{"compound": "CsBrF", "space_group": "I4/mmm", "method": "HSE06", "computed band gap Eg [eV]": 3.86}
{"compound": "Be4ZnS5", "space_group": "Cm", "method": "r2SCAN", "computed band gap Eg [eV]": 3.43}
{"compound": "scheelite WSrO4", "method": "HSE06", "computed band gap Eg [eV]": 6.18}
{"compound": "AuAlGeTe3", "space_group": "R3m", "method": "HSE06", "computed band gap Eg [eV]": 0.31}
{"compound": "Cd(NH3)2Cl2", "space_group": "C2/m", "method": "HSE06", "computed band gap Eg [eV]": 5.08}
{"compound": "GaInAg2Se4", "space_group": "I-4", "method": "HSE06", "computed band gap Eg [eV]": 1.17, "experiment": "AgGa0.5In0.5Se2 (alloy, I-42d): band gap 1.4 eV (optical transmission edge)"}
{"compound": "NaSbO2", "space_group": "C2/c", "method": "G0W0 with spin-orbit coupling", "computed band gap Eg [eV]": 2.94}
{"compound": "Ca(SCN)2", "space_group": "C2/c", "method": "r2SCAN", "computed band gap Eg [eV]": 3.82}
{"compound": "ordered Zr0.5Ti0.5O2", "space_group": "Pnc2", "method": "PBEsol", "computed band gap Eg [eV]": 3.16, "experiment": "Zr0.5Ti0.5O2 (alloy, Pbcn): band gap 3.65 eV (diffuse reflectance at room temperature)"}
{"compound": "wurtzite-stannite CdCu2GeS4", "space_group": "Pmn21", "method": "HSE06", "computed band gap Eg [eV]": 1.72, "experiment": "band gap 2.05 eV (orthorhombic wurtzite-like, quoted from earlier experiment)"}
{"compound": "IrVGe", "space_group": "Pnma", "system": "non-spin-polarized", "method": "r2SCAN", "computed band gap Eg [eV]": 0.00}
{"compound": "Cd2PdCa", "space_group": "Cmcm", "method": "r2SCAN", "computed band gap Eg [eV]": 0.00}
{"compound": "ordered K2.5Li2.5Sb", "space_group": "P-3m1", "method": "r2SCAN", "computed band gap Eg [eV]": 0.00}
{"compound": "GaSrSiH", "space_group": "P3m1", "method": "HSE06", "computed band gap Eg [eV]": 0.94}
{"compound": "Rb2PoO3", "space_group": "P-3", "method": "r2SCAN", "computed band gap Eg [eV]": 3.75}
{"compound": "SnGa2ZnP4", "space_group": "Pm", "method": "HSE06", "computed band gap Eg [eV]": 1.55}
{"compound": "CuCsO2", "space_group": "Cmcm", "method": "HSE06", "computed band gap Eg [eV]": 3.07}
{"compound": "PtPdSBr2", "space_group": "Cm", "method": "HSE06", "computed band gap Eg [eV]": 1.74}
{"compound": "IrLu2H3I2", "space_group": "Cm", "method": "r2SCAN+D3", "computed band gap Eg [eV]": 0.00}
{"compound": "SnTi2O6", "space_group": "C2/c", "method": "r2SCAN", "computed band gap Eg [eV]": 3.02}
{"compound": "BiBeLi", "space_group": "Pnma", "method": "HSE06", "computed band gap Eg [eV]": 0.62}
{"compound": "K2S2O7", "space_group": "C2/c", "method": "HSE06", "computed band gap Eg [eV]": 7.50}
{"compound": "HgCs2O2", "space_group": "I4/mmm", "method": "HSE06", "computed band gap Eg [eV]": 3.44}
{"compound": "ZrLu2S4", "space_group": "Cmmm", "method": "r2SCAN", "computed band gap Eg [eV]": 0.00}